Task: estimate the r²SCAN result for TiTaVSi6 (P2).
Answer: volume per atom 13.7 Å³/atom

Task: estimate the PET-MAD-S 1.6 (machine-learned potential) result for tetragonal Hf2InKO6 (I-42m) (at 4 GPa).
Answer: volume per atom 12.6 Å³/atom

Q: What does rigid-ion Morse (force field) give for monoclinic Mg5O7Zn2 (C2/m) ((100) in-plane biaxial strain of +1.5%)?
A: The volume per atom is 9.6 Å³/atom.

Q: What does GGA-PBEsol give for La3Al3N2O6 (Cm) (-2.4% uniaxial strain along [001])?
A: The volume per atom is 14.8 Å³/atom.

Q: What does PET-OMAD-S (machine-learned potential) give for trigonal ordered HgS0.25Se0.75 (P3m1) ((0001) in-plane biaxial strain of +1.2%)?
A: The volume per atom is 28.3 Å³/atom.

Q: What does GFN1-xTB (tight binding) give for monoclinic AlGa5N6 (Cm) ((010) in-plane biaxial strain of +2.4%)?
A: The volume per atom is 13.2 Å³/atom.

Task: estimate the MACE-MPA-0 (machine-learned potential) result for palladium.
Answer: volume per atom 15.5 Å³/atom
Experiment gives Pd (Fm-3m) a volume of 14.71 Å³/atom (diffraction).

Q: What does CHGNet 0.3.0 (machine-learned potential) give for marcasite-type RuP2 (Pnnm)?
A: The volume per atom is 15.0 Å³/atom.
In experiments on it, the volume is 14.42 Å³/atom (diffraction).

Task: estimate the PET-MAD-S 1.6 (machine-learned potential) result for monoclinic zinc tungstate.
Answer: volume per atom 10.9 Å³/atom
Experiment gives ZnWO4 (P2/c) a volume of 11.07 Å³/atom (293 K, diffraction).

Task: estimate the LDA result for CuAu-ordered GaSb0.5As0.5 ((110) in-plane biaxial strain of -0.8%).
Answer: volume per atom 25.0 Å³/atom

Q: What does PET-OMat-S (machine-learned potential) give for monoclinic AgCu3Ni2 (Pm)?
A: The volume per atom is 12.4 Å³/atom.

Q: What does GGA-PBEsol give for ScP2S4I (P4/mmm)?
A: The volume per atom is 24.1 Å³/atom.